First-principles data

compound  symmetry  functional  result  observed
C10H8N2O8Se2V2  P-1  r2SCAN+rVV10  electron mass (at 2° from [011]) 5.6 m_e; electron mass (at 2° from the normal to the bc plane) 21 m_e  -
lithium chromium zirconium sulfide LiCrZrS4  Imma  r2SCAN shifted to the HSE06 gap  refractive index at 589 nm (along a) 3.16; refractive index at 589 nm (along b) 3.31; refractive index at 589 nm (along c) 3.12  -
Sb4O2S3  P-1  r2SCAN+rVV10  bulk over shear modulus 1.90; longitudinal sound speed 2.58 km/s; transverse sound speed 1.44 km/s; mean sound speed 1.60 km/s; Debye temperature 165 K; minimum lattice thermal conductivity 0.37 W/(m K)  -
RbKAs3  Fmmm  HSE06 hybrid DFT  calculated least direct gap 0.84 eV; calculated band gap with spin-orbit coupling 0.84 eV  -
HfTi2SnC  P4/mmm  r2SCAN meta-GGA  interband ε2 (0.5 eV) 59; interband ε2 (0.75 eV) 40; interband ε2 (1 eV) 29; interband ε2 (1.25 eV) 23; interband ε2 (1.5 eV) 18; interband ε2 (2 eV) 17  -
SrPdPtP  Imm2  r2SCAN meta-GGA  electrons per atom (filled shells, Pd 4d) 9.4; band centre from the Fermi level (filled shells, Pd 4d) -2.71 eV; electrons per atom (filled shells, Pt 5d) 9.1; band centre from the Fermi level (filled shells, Pt 5d) -3.07 eV; electrons per atom (filled shells, P 3p) 3.8; band centre from the Fermi level (filled shells, P 3p) -4.17 eV  -
gallium selenide GaSe2  P-1  r2SCAN+rVV10  elastic constant (C45) 3.6 GPa; elastic constant (C46) 5.2 GPa; elastic constant (C56) 2.6 GPa  -
LiNbO3-type FeScO3  R3c  r2SCAN meta-GGA  Neel temperature 630 K; mean field temperature 857 K; Curie Weiss temperature -791 K; magnon bandwidth 96 meV; fastest magnon speed 34 km/s  Néel temperature = 545 K